First-principles data

Formula, Space group, System, Functional, Remark, Result, experimental value
SrAg₂Al, R-3m, -, r2SCAN+SOC, -, E_f -0.26 eV atom⁻¹, -
AgPd₂Pt₅, Amm2, -, EAM (force field), -, transverse wave speed c_T in a polycrystalline solid 1.831 km/s; elastic-constant Debye temperature T_D 249.5 K, -
In₃Al₂N₂P₃, R3m, -, r²SCAN, "doubtful: differences from other cells or methods may come from unequal k-meshes, smearings or other settings", lowest q = 0 optical phonon frequency ν_opt (minus sign if imaginary) 43.15 cm-1, -
Nb2CrMn, Fm-3m, -, HSE, -, "near-Fermi-level density of states (DOS, window half-width ≈ 0.2 eV) 0.697 states/eV per atom; mean carrier speed at the Fermi energy 4.848 10⁵ m/s", -
NbIr₇, Fm-3m, -, GGA-PBEsol, -, E_f -0.27 eV atom⁻¹, -
ordered Rb₁.₂₅Na₀.₇₅S, Pm, -, r2SCANh, -, theoretical smallest direct gap 2.819 eV, -
TaWIr6, P4/mmm, -, PET-OMat-S (machine-learned potential), -, VRH shear modulus G 200.0 GPa; E_Hill 495.5 GPa; stiffness matrix element C11 615.1 GPa; stiffness matrix element C12 115.8 GPa; stiffness matrix element C13 218.4 GPa; stiffness matrix element C33 511.4 GPa, -
HfGe, Fm-3m, -, HSE, -, theoretical energy band gap 0.00 eV, "HfGe (Pnma): band gap 0 eV (metallic, no gap)"
Cd₂WMoN₄, P-6m2, -, LDA, -, theoretical energy band gap 0.00 eV, -
TiPt₂S₃Se₃, P3m1, (0001)-plane biaxial strain: -3%, optB88-vdW, -, volume per atom 20.9 A^3/atom, -
GaAl₄AsSb₄, R3m, (0001)-plane biaxial strain: -1.5%, HISS, -, theoretical energy band gap 0.83 eV, -
Ca₂GaGe, Amm2, -, HSE, -, theoretical energy band gap 0.00 eV, -